First-principles data

Task: estimate the PET-OMAD-S (machine-learned potential) result for wurtzite GaN (space group P63mc) (remark: without LO-TO splitting).
Answer: maximum zone-center phonon frequency (no LO-TO splitting) 674 cm⁻¹
Measurements on it find a highest zone-centre phonon of 692 cm⁻¹ (300 K, inelastic x-ray scattering).